DFT results

Q: What does DFT-HSE06 give for Na₂H₆N₄C₄O₅F (Cm) (middle pair)?
A: The calculated largest gap near EF is 3.100 eV and the calculated energy gap between occupied and unoccupied states is 3.100 eV.

Task: estimate the WC result for the (010) surface of Ga (Cmcm) (8.0 Å film) (remark: doubtful: it includes the strain energy of another functional's geometry).
Answer: surface energy 0.76 J/m2
Experimentally, Ga (Cmce) has a mean surface energy of 0.77 J/m² (293 K).

Task: estimate the r²SCAN+D3(BJ) result for a sheet of GeP (R3m) (4 layers) (remark: doubtful).
Answer: CBM depth below vacuum 4.57 eV

Task: estimate the DFT (LDA) result for a two-dimensional structure of ordered In₀.₂₅Ga₀.₇₅Te₀.₂₅Se₀.₇₅ (Cm) (1 layer).
Answer: directionally averaged hole effective mass (harmonic mean) 0.222 mₑ

Q: What does DFT-r2SCAN give for NbPt₃ (Pmmn)?
A: The a-axis length is 4.590 Å, the b-axis length is 5.569 Å, the cell length c is 4.895 Å, the ρ_calc is 18.00 g/cc, the average nearest-neighbor distance is 2.778 Å and the min. internuclear distance is 2.774 Å.
In experiments on NbPt3 (Pmmn), a = 4.564, b = 5.534 Å (cell quoted from ICSD 645212, on the paper's own axes).

Task: estimate the BEEF-vdW result for a neutral Al-on-Ga antisite in Ga2Al2N3P (Cmm2) (32-atom cell).
Answer: calculated largest gap near EF 0.229 eV and calculated energy gap between occupied and unoccupied states 0.229 eV

Task: estimate the optPBE-vdW result for Oᵢ⁰ in CuRh₃ (C2/m) (32-atom cell, Cu-rich) (remark: doubtful: it includes the strain energy of another functional's geometry).
Answer: E_f 1.20 eV

Task: estimate the DFT-PBEsol result for the (010) surface of ScIn4N5 (Cm) (3.5 Å film).
Answer: CBM depth below vacuum 3.64 eV